DFT results

hybrid DFT (HSE06) predicts that stannous sulfide (SnS) in #36 has a calculated band-gap energy of 1.40 eV. Experiment gives SnS (phase not stated) a band gap of 1.1 eV (indirect, bulk).
DFT (r2SCAN) gives Cs$_2$Ba$_3$Sn$_{12}$ in #162 a calculated band-gap energy of 0.00 eV.
hybrid DFT (HSE06) predicts that GaAl4As5 in Cc has a calculated band-gap energy of 2.23 eV.
hybrid DFT (HSE06) predicts that Ho2MgO4 in Fd-3m (remark: 4f levels left out) has a calculated band-gap energy of 5.48 eV.
r2SCAN+U predicts that CsNiInF6 in F-43m has a calculated band-gap energy of 4.69 eV.
r2SCAN+rVV10 predicts that TlAuI$_4$ in #15 has a calculated band-gap energy of 0.91 eV.
r2SCAN+rVV10 predicts that SrAgSF in #100 has a calculated band-gap energy of 2.06 eV.
hybrid DFT (HSE06) predicts that K$_2$PdS$_6$ in #84 has a calculated band-gap energy of 1.88 eV.
hybrid DFT (HSE06) predicts that SiC in Cmc21 has a calculated band-gap energy of 3.26 eV. When SiC (phase not stated) is measured, the band gap is 2.3 eV (298 K, one of two polymorphs).
hybrid DFT (HSE06) predicts that PbSn$_3$Te$_4$ in #221 has a calculated band-gap energy of 0.22 eV.
DFT (PBE) predicts that FeBe2 in P-62m has a calculated band-gap energy of 0.00 eV. When FeBe2 (P63/mmc) is measured, the band gap is 0 eV (a metal, no gap).
HSEsol gives rubidium tetrathiophosphate (Rb$_3$PS$_4$) in #62 a calculated band-gap energy of 4.03 eV.
hybrid DFT (HSE06) gives KAg3S2 in C2/m a calculated band-gap energy of 1.08 eV.
hybrid DFT (HSE06) gives AuICl in #72 a calculated band-gap energy of 1.08 eV.
hybrid DFT (HSE06) gives LiAgIn$_2$Po$_4$ in #7 a calculated band-gap energy of 0.68 eV.
r2SCAN+rVV10 gives lutetium oxide bromide (LuOBr) in #59 a calculated band-gap energy of 4.97 eV.
hybrid DFT (HSE06) predicts that delafossite CuAlO2 in R-3m has a calculated band-gap energy of 3.52 eV.
DD-r2SCANH with spin-orbit coupling predicts that rock-salt SrTe in Fm-3m has a calculated band-gap energy of 2.80 eV. Measurements on SrTe (Fm-3m) find a smallest direct gap of 3.6 eV (optical spectroscopy).
r2SCANh gives mercuric tungstate (HgWO$_4$) in #88 a calculated band-gap energy of 3.30 eV.
hybrid DFT (HSE06) predicts that Rb$_2$CuInI$_6$ in #14 has a calculated band-gap energy of 1.10 eV.
DFT (r2SCAN) predicts that Tl$_2$Ca$_2$O$_5$ in #63 has a calculated band-gap energy of 1.38 eV.
DFT (r2SCAN) gives Ca$_2$FeN$_2$ in #139 a calculated band-gap energy of 0.00 eV.
DFT (r2SCAN) gives K$_6$CuSi$_2$O$_8$ in #2 a calculated band-gap energy of 1.69 eV.
r2SCAN+rVV10 predicts that CsSi$_2$O$_3$N in #74 has a calculated band-gap energy of 4.48 eV.
hybrid DFT (HSE06) predicts that YInSe3 in R3m has a calculated band-gap energy of 1.49 eV.
GW (G0W0 from r2SCAN) gives Si$_2$O$_3$(OH)$_2$ in #5 (start: r²SCAN) a calculated band-gap energy of 9.61 eV.
r2SCAN+U gives Ni$_{15}$O$_{16}$ in #65 a calculated band-gap energy of 0.00 eV.
DFT (r2SCAN) predicts that Cu$_3$Zr$_2$F$_{17}$ in #166 has a calculated band-gap energy of 1.49 eV.
r2SCANh gives SiH2S3 in Cmc21 a calculated band-gap energy of 4.28 eV.
r2SCAN+U gives K$_2$Ni$_3$F$_9$ in #164 a calculated band-gap energy of 0.00 eV.
hybrid DFT (HSE06) predicts that PtSeS in #29 has a calculated band-gap energy of 1.88 eV.
DFT (r2SCAN) predicts that Ho$_2$NiSn$_6$ in #65 (remark: 4f levels left out) has a calculated band-gap energy of 0.00 eV.